Computed values

[LDA] Mo₂SeTe₃ in P3m1, P3m1 ordering, 20% unlike pairs: mean atomic volume = 23.4 Å3/atom
[rev-vdW-DF2] HgGeNP in P6̄m2: mean atomic volume = 19.2 Å3/atom
[MACE-MPA-0 (machine-learned potential)] Ba₂TiSnO₆ in Pmm2, ε_biax = +2.4% in the (100) plane: mean atomic volume = 14.5 Å3/atom
[PBE+D3(BJ)] Bi2Sb2Se3Te3 in Cm: mean atomic volume = 29.9 Å3/atom
[r²SCAN+rVV10] Ga₂SbAs in Pmn2₁: mean atomic volume = 25.4 Å3/atom
[LDA] Cd₂VAsO₇ in Cm: mean atomic volume = 13.4 Å3/atom
[r²SCAN] Ge₄S₂SeTe in I4̄m2, 8 GPa: mean atomic volume = 20.0 Å3/atom
[GGA-PBEsol] HfZr₂CN₂ in P3m1: mean atomic volume = 12.0 Å3/atom
[GGA-PBE] GaAl₄As₅ in R3m: mean atomic volume = 23.7 Å3/atom
[AM05] LiPt in Pm-3m: mean atomic volume = 12.3 Å3/atom [measured: LiPt (P-6m2): volume 13.62 Å³/atom (diffraction)]
[GFN1-xTB (tight binding)] Zr2WMoS8 in P3m1 (remark: doubtful: it relaxed to a cell whose proportions differ from the given one's by over 8%): mean atomic volume = 19.2 Å3/atom
[GGA-PBEsol] W3MoO12 in P4, -2% biaxial strain in the (100) plane: mean atomic volume = 13.0 Å3/atom